Calculated properties

SnZrO<sub>4</sub> [No. 65], pressurized to 4 GPa / PBEsol / calculated E<sub>g</sub> 2.32 eV
Co<sub>3</sub>Fe<sub>2</sub>Mn [No. 123], -2.4% isotropic strain within the (110) plane / BLYP / calculated E<sub>g</sub> 0.00 eV
MoAl4 [I4/m], on the lattice of CoAl4 / r²SCAN / calculated E<sub>g</sub> 0.00 eV
Cu<sub>2</sub>TaTiGe<sub>4</sub> [No. 99] / HSE06 / calculated E<sub>g</sub> 0.00 eV
ordered Ge<sub>0.5</sub>Si<sub>0.5</sub>TiSb [No. 115] / optB86b-vdW / calculated E<sub>g</sub> 0.00 eV
SnHfO<sub>4</sub> [No. 14] / HISS / calculated E<sub>g</sub> 5.41 eV
AuIn<sub>2</sub>Ag [No. 107] / BEEF-vdW / calculated E<sub>g</sub> 0.00 eV
CdMg<sub>2</sub>TeO<sub>6</sub> [No. 146] / DD-PBE0 / calculated E<sub>g</sub> 4.72 eV
Pd2CuSn2 [P-3m1], on the lattice of Pd2AgSn2 / HSE06 / calculated E<sub>g</sub> 0.00 eV
AlCuYCa [No. 216] / r2SCAN+rVV10 / calculated E<sub>g</sub> 0.00 eV
Al<sub>4</sub>In<sub>2</sub>AsP<sub>3</sub>Sb<sub>2</sub> [No. 5] / HSE06 / calculated E<sub>g</sub> 1.18 eV
BeK<sub>2</sub>GeTe<sub>4</sub> [No. 82], +3% (001) biaxial strain, out-of-plane dimension fixed / DD-r2SCANH / calculated E<sub>g</sub> 1.88 eV
InO (indium monoxide) [No. 139], +2% isotropic strain within the (001) plane / LDA / calculated E<sub>g</sub> 0.37 eV
Mo2AlSb3 [P-4m2], on the lattice of Nb2AlSb3 / PBEsol / calculated E<sub>g</sub> 0.00 eV
hexagonal-diamond germanium [No. 194], uniaxial strain ε = +3% along [1-100] / optB88-vdW / calculated E<sub>g</sub> 0.00 eV
Ga<sub>2</sub>ScYN<sub>4</sub> [No. 12], lattice fixed to that of YScIn<sub>2</sub>N<sub>4</sub> / N12-SX / calculated E<sub>g</sub> 2.46 eV
GePbSi<sub>2</sub>C<sub>3</sub>Sn [No. 8] / r²SCAN / calculated E<sub>g</sub> 0.00 eV
Ba<sub>2</sub>N<sub>2</sub>H [No. 15], +1% isotropic strain within the (001) plane / r²SCAN / calculated E<sub>g</sub> 0.00 eV
Fr2AgGaF6 [Fm-3m] / PBEsol / calculated E<sub>g</sub> 2.49 eV
ZrMgN<sub>2</sub> [No. 166], pressurized to 10 GPa / sX-LDA / calculated E<sub>g</sub> 1.65 eV
Cd<sub>3</sub>BeTe<sub>4</sub> [No. 215] / HSE06 / calculated E<sub>g</sub> 2.03 eV
BaClBr [R-3m] / LDA / calculated E<sub>g</sub> 4.79 eV
Al<sub>2</sub>NiPt<sub>3</sub>Y<sub>2</sub> [No. 156] / PBEsol+DMFT / calculated E<sub>g</sub> 0.00 eV
Hf<sub>2</sub>CSn MAX phase / MS1 / calculated E<sub>g</sub> 0.00 eV
Ti2Mo [I4/mmm] / LDA / calculated E<sub>g</sub> 0.00 eV
CdAs2 [I4122] / M11 / calculated E<sub>g</sub> 5.22 eV; vs measured: band gap 1.0 eV (approximate value, crystalline)
Cu4HfTe4 [I-42m] / HSE06 / calculated E<sub>g</sub> 2.09 eV
C [Fd-3m], +2.4% biaxial strain in the (110) plane, other dimensions held / GLLB-SC / calculated E<sub>g</sub> 5.06 eV; vs measured: unstrained C (diamond, Fd-3m): band gap 5.5 eV
SbAsN2O2 [P1] / HSE06 / calculated E<sub>g</sub> 3.20 eV
AlZnY<sub>2</sub> [No. 38] / HSE06 / calculated E<sub>g</sub> 0.00 eV
Co<sub>2</sub>TaB<sub>2</sub> [No. 69] / r²SCAN / calculated E<sub>g</sub> 0.00 eV
ordered BePbP<sub>0.5</sub>As<sub>1.5</sub> [No. 5] / PBEsol+D3(BJ) / calculated E<sub>g</sub> 0.00 eV